crystal	symmetry	case	theory	result	measured
CuAgCdGeSe2Te2	P1	under uniaxial strain of -2% in the [010] direction	DFT (r2SCAN)	maximum first-shell Ag–neighbour separation r_max 2.769 Å; mean transverse normal strain 0.835 %	-
Ni2Pd4Au3In3	P3m1	on the lattice of Ni2Pd4Cu3In3	DFT (r2SCAN)	mean nearest-neighbour distance 2.592 Å; avg. 1NN shell distance (Au site) 2.821 Å	-
Ir7Ga3	C2/m	-	MACE-MPA-0 (machine-learned potential)	frequency of the lowest Γ-point optical mode (negative values denote imaginary frequencies) -57.56 1/cm	-
C22H14N2	P21/c	under 3 GPa	HSE06+D3(BJ)	V/N 8.0 A^3/atom	C22H14N2 (P21/c) at ambient pressure: volume 9.59 Å³/atom (293 K, diffraction)